DFT results

We ran HSEsol on Ba1 Fe2 O6 Ti1 (R3, #146) and found that its magnetic moment per atom is 0.00 μ_B/atom.
We ran r2SCAN meta-GGA on a sheet of ScSbSeTe2 (+2% biaxial strain in its plane) and found that its average electron effective mass is 0.28 mₑ.
As measured, Li (Fm-3m) has a volume of 21.35 Å³/atom (diffraction). We ran MEAM (force field) on Li (Fm-3m) and found that its atomic volume is 21.3 Å3/atom.
We ran MACE-MPA-0 (machine-learned potential) on C1 O4 Si1 (P-6m2, #187) (remark: without LO-TO splitting) and found that its maximum zone-center phonon frequency (no LO-TO splitting) is 1308 cm-1.
Measurements on unstrained Ba1 O3 Sn1 (cubic perovskite, Pm-3m) find a density of 7.23 g/cm³ (calculated from measured lattice constant). We ran DFT (PBEsol) on Ba1 O3 Sn1 (Imma, #74) (uniaxial [001] strain of -0.8%) and found that its lattice parameter along the a axis is 5.848 Å, its lattice parameter b is 8.268 Å, its lattice parameter c is 5.805 Å, its density is 7.196 g/cm^3, its mean NN distance is 2.221 Å and its minimum distance from Sn to its nearest neighbors is 2.060 Å.
In the lab, Fe1 S4 Sb2 (Pnma) shows a = 11.401, b = 3.758, c = 14.148 Å (diffraction, on the paper's own axes). In the lab, Fe1 S4 Sb2 (berthierite, Pnma) at ambient pressure shows a density of 4.64 g/cm³. When Fe1 S4 Sb2 (Pnma, #62) (at a pressure of 6 GPa) is calculated with DFT (PBEsol) (remark: doubtful), the lattice parameter along the a axis is 10.66 Å, the lattice parameter b is 3.556 Å, the lattice parameter c is 12.92 Å, the density is 5.798 g/cm^3, the mean NN distance is 2.306 Å and the minimum distance from Fe to its nearest neighbors is 2.151 Å.
We ran PET-OMat-S (machine-learned potential) on Cd4 S3 Se3 Zn2 (P3m1, #156) and found that its Hill shear modulus is 18.57 GPa, its isotropic Young's modulus in the Voigt–Reuss–Hill (VRH) scheme is 49.67 GPa, its c11 is 74.08 GPa, its c12 is 40.08 GPa, its c13 is 34.02 GPa and its c33 is 96.60 GPa.
In experiments on unstrained MnO2 (P42/mnm), the ordered moment is 2.34 μB (for Mn). We ran r2SCAN meta-GGA on rutile MnO2 (biaxial ε∥ = -1.5%, (001) plane) and found that its largest local magnetic moment (spin contribution) is 2.361 μ_B.
We ran MACE-MPA-0 (machine-learned potential) on Mg6 O7 Zn1 (R-3m, #166) and found that its atomic volume is 9.7 Å3/atom.
We ran r2SCAN meta-GGA on PdAuSn8 (C222) (remark: doubtful) and found that its mean density of states in a window of roughly ±0.2 eV centred on EF is 0.400 states/eV per atom.
When Na2MgSe2 (Ibam) (+2.4% uniaxial strain along [001], other dimensions held) is calculated with LAK (remark: doubtful), the directional harmonic mean hole mass ⟨1/mh*⟩⁻¹ is 0.731 mₑ.
When Pd1 Si4 Ti3 (Pm, #6) is calculated with RPBE, the E_f is -0.56 eV per atom.